tetragonal O6 Pb2 Sn1 Ti1 in P4mm | DFT (PBE) | calculated band-gap energy 2.09 eV
rhombohedral Bi1 Fe2 O6 Ru1 in R3 | MACE-MPA-0 (machine-learned potential) | shear modulus (VRH average) 35.76 GPa | E_Hill 96.82 GPa | elastic constant C11 176.5 GPa | elastic constant C12 94.18 GPa | elastic constant C13 83.68 GPa | elastic constant C33 132.6 GPa
tetragonal C1 Ge1 Pb2 in P-4m2 | DFT (PBEsol) | density 8.395 g cm⁻³ | average nearest-neighbour interatomic distance 2.453 Å | unit cell dimension a 4.013 Å | length of lattice vector c 6.130 Å | average Pb-site bond length (2 nearest neighbors) 2.371 Å
monoclinic Ni1 Pd1 Si2 in P21/m, +3% biaxial strain in the (001) plane | PET-OMat-S (machine-learned potential) | average volume per atom 14.0 Å^3/atom
β-lithium aluminide, +1% uniaxial strain along [001] | DFT (PBE) | average volume per atom 16.1 Å^3/atom
orthorhombic Cu1 In2 Pd3 Sn2 in Pmm2 | MACE-MPA-0 (machine-learned potential) (remark: doubtful: it relaxed to a cell whose proportions differ from the given one's by over 8%) | bulk modulus B_0 54 GPa
BaTiO3 in Amm2, at 5 GPa | GW (G₀W₀@PBE) | calculated minimum direct band gap 3.551 eV [experiment: BaTiO3 (P4mm) at ambient pressure: smallest direct gap = 3.05 eV (298 K, optical absorption)]
monoclinic Nb1 S4 W1 in Cm, +2% biaxial strain in the (100) plane, other dimensions held | GFN1-xTB (tight binding) | calculated band-gap energy 0.00 eV
Ga1 In3 S1 Se3, 2D sheet, +1.5% biaxial strain in its plane | DFT (PBEsol) | average nearest-neighbour interatomic distance 2.533 Å | separation of the outermost nuclei along the surface normal 5.172 Å | shortest center-to-vertex distance in the Se coordination polyhedron 2.515 Å | longest center-to-vertex distance in the Se coordination polyhedron 2.695 Å
tetragonal Pd4 Se1 in P-421c, +0.5% uniaxial strain along [001] | DFT (r2SCAN) | average volume per atom 15.9 Å^3/atom
orthorhombic C1 N1 Ti2 in Cmmm | DFT (PBE) | DOS within ~0.4 eV of E_F 0.312 states/eV per atom
Co in Fm-3m | DFT (PBEsol) | elastic constant C12 202.3 GPa | elastic constant C44 168.0 GPa | largest local magnetic moment (spin contribution) 1.581 μB | ν (Hill average) 0.295 | polycrystalline longitudinal sound velocity 6.566 km s⁻¹ | S-wave velocity of the polycrystalline material 3.543 km s⁻¹ [experiment: C12 = 160 GPa (298 K), C44 = 92 GPa (298 K), Poisson's ratio = 0.337 (β (fcc), 298 K); Co (P63/mmc): longitudinal speed of sound = 5.88 km/s (293 K), transverse speed of sound = 3.1 km/s (293 K); Co (cubic close-packed (fcc), nanocrystalline, Fm-3m): ordered moment = 1.8 μB (film, 21.6 nm, for Co, 300 K, SQUID magnetometry)]
tetragonal Cd1 O2 Pb1 in P4mm | revPBE | calculated minimum direct band gap 1.825 eV
hexagonal Mn2 S1 Se1 in P-6m2, at 10 GPa | DFT (r2SCAN) | net magnetization 0.00 μB/atom
DyMnGe in Pnma | DFT (PBE) | average volume per atom 19.3 Å^3/atom [experiment: volume = 19.43 Å³/atom (diffraction)]
hexagonal lanthanum tribromide in P63/m, +2.4% biaxial strain in the (0001) plane | DFT (PBEsol) | softest optical mode frequency at q = 0 (negative if unstable) 67.69 cm^-1 | average high-frequency dielectric constant 4.534 | direction-averaged n(0) 2.129 | signed birefringence (n_ε − n_ω) 0.112 [experiment: LaBr3 (P63/m): refractive index = 2.05 (Ce-doped)]
rhombohedral Bi1 Li4 Nb2 O12 Ta1 in R3 | rev-vdW-DF2 | electron band mass 2.30 m_e
orthorhombic Cd1 Pb1 Se1 Te1 in Amm2 | DFT (r2SCAN) | calculated band-gap energy 0.00 eV
hexagonal Li1 N1 Ru1 in P63mc, +2.4% biaxial strain in the (0001) plane | SevenNet-0 (machine-learned potential) | average volume per atom 12.7 Å^3/atom
hexagonal S2 Sn1 Ta1 in P63/mmc | revTPSS (remark: doubtful: it includes the strain energy of another functional's geometry) | formation energy from the elements -0.89 eV atom⁻¹
S1 Se1 Sn1, 2D sheet | DFT (PBE) (remark: doubtful) | E_vac − E_VBM 6.40 eV
hexagonal Al1 O6 Sc1 Y2 in P-6m2 | DFT (r2SCAN) (remark: without LO-TO splitting) | top zone-centre optical mode 848 cm^-1
tetragonal Co1 Fe1 Pt1 in I4mm | DFT (LDA) | net magnetization 1.55 μB/atom
tetragonal Mg1 O4 Y2 in I4/mmm, at 4 GPa | DFT (r2SCAN) | unit cell dimension a 3.729 Å | length of lattice vector c 11.70 Å | density 5.429 g cm⁻³ | average nearest-neighbour interatomic distance 2.016 Å | shortest center-to-vertex distance in the O coordination polyhedron 1.865 Å | longest center-to-vertex distance in the O coordination polyhedron 2.148 Å